Simulation summary

Within revPBE, SrPd2As2 [I4/mmm] is found to have an average DOS within approximately ±0.2 eV of the Fermi level of 0.373 states/eV per atom.

Within PET-MAD-S 1.6+D3(BJ) (machine-learned potential), CuK5S3 [P-62m, no. 189] is found to have a lowest zone-centre optic mode frequency (negative when imaginary) of 40.04 cm^-1.

GeSiN2O [Cm, no. 8] was studied in DFT (PBEsol) (remark: without LO-TO splitting), where its highest-frequency Γ mode without LO–TO splitting equals 979 cm^-1.

Within PET-OMat-S (machine-learned potential), CdCuMn2Sb2 [R3m, no. 160] (remark: without LO-TO splitting) is found to have a highest-frequency Γ mode without LO–TO splitting of 200 cm^-1.

TiHfPb2O6 [P4mm, no. 99] was studied in MACE-MPA-0+D3(BJ) (machine-learned potential), where its ΔHf equals -2.65 eV/atom.

rock salt erbium antimonide [Fm-3m, no. 225] was studied in WC, where its magnetization M equals 1.34 μB/atom.

Al5P4As [I-4, no. 82] was studied in DFT (r2SCAN), where its hole conductivity effective mass (directional harmonic mean) equals 0.348 m_0.

A sheet of NbSSe was studied in DFT (PBE) (remark: doubtful), where its workfunction equals 5.85 eV.

SiSn [P63/mmc] was studied in revPBE (remark: doubtful: it includes the strain energy of another functional's geometry), where its relative energy vs. the P-3m1 polymorph equals 170.0 meV per atom.

InB3N4 [P3m1, no. 156] was studied in RPBE (remark: doubtful: it includes the strain energy of another functional's geometry), where its ΔHf equals -0.25 eV/atom.

Within DFT (PBEsol), Sn2CdZnO6 [R3, no. 146] (pressurized to 10 GPa) is found to have a lattice constant a of 5.350 Å, a c of 13.89 Å, a mass density of 7.396 g/cm3, a nearest-neighbor distance averaged over all atoms of 2.030 Å and a mean bond length between the Zn site and its 6 nearest neighbours of 2.106 Å.

ZrTi2Ba3O9 [Cmmm, no. 65] was studied in DFT (PBEsol), where its ΔHf equals -3.24 eV/atom.

AlScN2 [P-6m2, no. 187] was studied in r2SCAN0, where its theoretical lowest direct band-gap energy E_dir equals 3.873 eV.

Within DFT (PBEsol), lanthanum scandate [P6_3/mmc, no. 194] (uniaxial [0001] strain of +3%) is found to have a mean strain normal to the load axis of -0.910 %.

As measured, Zn5La (P6/mmm) has a formation enthalpy of -188.4 kJ/mol (powder, 298 K, solution calorimetry in liquid tin). Within DFT (r2SCAN), Zn5La [P6/mmm, no. 191] (remark: doubtful: it includes the strain energy of another functional's geometry) is found to have a ΔHf of -0.34 eV/atom.

vanadium dioxyfluoride [P4/mmm, no. 123] (same cell size and shape as NbO2F) was studied in rSCAN, where its magnetization M equals 0.00 μB/atom.